{"compound": "chalcopyrite magnesium germanium phosphide", "system": "(100) biaxial strain, ε = -2%", "observed": "unstrained MgGeP2 (sphalerite, F-43m): band gap 2.0 eV", "method": "HISS+SOC", "computed band gap [eV]": 2.20}
{"compound": "2H-WSe2", "space_group": "P63/mmc", "system": "at 3 GPa", "observed": "WSe2 (P63/mmc) at ambient pressure: volume 20.26 Å³/atom (diffraction)", "method": "DFT-LDA", "volume [Å³/atom]": 18.5}
{"compound": "Mg2Si2P3Bi", "space_group": "C2", "method": "PET-OMat-S (machine-learned potential)", "volume [Å³/atom]": 23.7}
{"compound": "indium(III) antimonide", "space_group": "P4/nmm", "system": "in the unit cell of InBi", "method": "DFT-LDA", "remark": "doubtful", "density of states within about 0.2 eV of the Fermi level [states/eV per atom]": 0.300, "mean Fermi velocity [10⁵ m/s]": 5.500}
{"compound": "Ba2AgCu", "space_group": "R3m", "system": "(11-20) biaxial strain, ε = -2%", "method": "MACE-MPA-0 (machine-learned potential)", "lowest optical phonon at the zone centre (negative if imaginary) [cm⁻¹]": 50.61}
{"compound": "Nb6SnBi", "space_group": "Pm-3", "method": "DFT (PBEsol)", "formation energy [eV/atom]": -0.13}
{"compound": "α-oxygen (O)", "method": "HSE06+D3(BJ)", "volume [Å³/atom]": 21.0}
{"compound": "Li2LaBiTe4", "space_group": "P2/m", "method": "r2SCAN meta-GGA", "electron effective mass [m_e]": 0.28}
{"compound": "BaCu2", "space_group": "Fd-3m", "method": "OFR2", "volume [Å³/atom]": 20.2}
{"compound": "RuPt", "space_group": "P4/nmm", "method": "r2SCAN meta-GGA", "bulk modulus [GPa]": 298}
{"compound": "Hf3MoIr2", "space_group": "Cmmm", "method": "DFT (PBEsol)", "density of states within about 0.2 eV of the Fermi level [states/eV per atom]": 0.430, "shear modulus (Hill average) [GPa]": 89.36, "Young's modulus (Hill average) [GPa]": 235.1, "Poisson's ratio (Hill average)": 0.315, "longitudinal speed of sound in a polycrystal [km/s]": 4.490, "transverse speed of sound in a polycrystal [km/s]": 2.332}
{"compound": "CaScNi2Ga2", "space_group": "P-3m1", "method": "MACE-MPA-0 (machine-learned potential)", "shear modulus (Hill average) [GPa]": 35.14, "Young's modulus (Hill average) [GPa]": 89.38, "elastic constant C11 [GPa]": 137.8, "elastic constant C12 [GPa]": 57.89, "elastic constant C13 [GPa]": 30.66, "elastic constant C33 [GPa]": 93.42}
{"compound": "Mg4TeSe3", "space_group": "Pm-3m", "system": "+2% biaxial strain in the (111) plane, other dimensions held", "method": "HSE06 hybrid DFT", "computed smallest direct gap [eV]": 1.825, "energy relative to the unstrained cell [meV/atom]": 7.836, "mean in-plane stress, positive in tension [GPa]": 2.742}
{"compound": "Lu2VAsO8", "space_group": "I-4m2", "method": "DFT (PBEsol)", "shear modulus (Hill average) [GPa]": 59.03, "Young's modulus (Hill average) [GPa]": 156.1, "elastic constant C11 [GPa]": 262.3, "elastic constant C12 [GPa]": 49.33, "elastic constant C13 [GPa]": 96.24, "elastic constant C33 [GPa]": 330.2}
{"compound": "NaZn4As3", "space_group": "R-3m", "method": "DFT (PBEsol)", "formation energy [eV/atom]": -0.21}
{"compound": "Cs2PdSe2", "space_group": "Immm", "system": "in the unit cell of Cs2PdS2", "method": "HSE06 hybrid DFT", "computed band gap [eV]": 1.92}
{"compound": "Ti4Ga2CN", "space_group": "P-3m1", "method": "optB88-vdW", "remark": "doubtful: the average over energy may be far from the value at the Fermi level itself, and can even change the other way", "density of states within about 0.2 eV of the Fermi level [states/eV per atom]": 0.429}
{"compound": "Sn4SiGe3", "space_group": "Cm", "method": "r2SCAN meta-GGA", "formation energy [eV/atom]": 0.07}
{"compound": "barium zincate", "space_group": "P3121", "observed": "volume 17.00 Å³/atom (diffraction)", "method": "r2SCAN+SOC", "volume [Å³/atom]": 16.8}
{"compound": "RbLiZrF6", "space_group": "P312", "system": "in the unit cell of RbLiTiF6", "method": "DFT (PBEsol)", "lowest optical phonon at the zone centre (negative if imaginary) [cm⁻¹]": 70.96, "mean electronic relative permittivity": 2.094, "long-wavelength refractive index (mean over directions)": 1.447, "birefringence (extraordinary less ordinary index)": -0.017}
{"compound": "YScF6", "space_group": "Fm-3m", "method": "DFT (PBEsol)", "remark": "doubtful", "hole mass (harmonic mean over directions) [m_e]": 3.920}
{"compound": "Ba2VSbO6", "space_group": "Fm-3m", "method": "r2SCAN-L", "density of states within about 0.2 eV of the Fermi level [states/eV per atom]": 0.556, "spin polarisation near the Fermi level [%]": 100, "largest spin moment on one atom [μB]": 1.854}
{"compound": "AsTaO4", "space_group": "I41/a", "method": "r2SCAN meta-GGA", "computed smallest direct gap [eV]": 2.783}
{"compound": "Cs2VF4", "space_group": "I4/mmm", "method": "SCAN+rVV10", "largest spin moment on one atom [μB]": 2.673}